{"formula": "Ni₃GaSb", "sg": "Pnma, No. 62", "xc": "HSE06", "maximum magnetic moment on an individual atom [μB]": 0.42, "magnetic polarization J [T]": 0.16}
{"formula": "Ti₃WCo₂O(111) surface", "sg": "Fd-3m, No. 227", "xc": "r2SCAN", "E_surf [J m⁻²]": 2.45}
{"formula": "NiAs-type MgTe", "sg": "P63/mmc", "xc": "r2SCAN", "volume [Å³/atom]": 26.3, "measured": "MgTe (P63mc): volume 33.00 Å³/atom (diffraction)"}
{"formula": "ScMoO₂", "sg": "C2/c, No. 15", "xc": "r2SCAN+U", "volume [Å³/atom]": 14.0}